First-principles data

Formula; Symmetry; System; Theory; Volume per atom [Å3/atom]; experiment
orthorhombic ScY2; Cmcm, #63; -; DFT (LDA); 27; -
rhombohedral Mg2STe4Zn3; R3m, #160; -; DFT-PBEsol; 28; -
tetragonal Na2Se4SiZn; I-42m, #121; -; DFT (r2SCAN); 23; -
orthorhombic B4NbNi; Cmmm, #65; -; PET-OMat-S (machine-learned potential); 9; -
trigonal S3Se2TeTi3; P3m1, #156; -; rVV10; 22; -
tetragonal GaInSb2; P-4m2, #115; 3/3 superlattice; SOGGA; 31; -
trigonal F6In2Zr; P-3m1, #164; -; rVV10; 18; -
rhombohedral HInO2; R3m, #160; -; DFT (r2SCAN); 11; HInO2 (Pmn21): volume = 9.80 Å³/atom (diffraction)
TaV5Rh2; P-4m2; -; MACE-MPA-0 (machine-learned potential); 14; -
ZnLuGaSe2STe; P1; -; PET-MAD-S 1.6 (machine-learned potential); 27; -
LiCa4B3N6; Im-3m; -; DFT (r2SCAN); 13; volume = 12.86 Å³/atom (diffraction)
hexagonal GaHgSe; P-6m2, #187; -; DFT-PBEsol; 26; -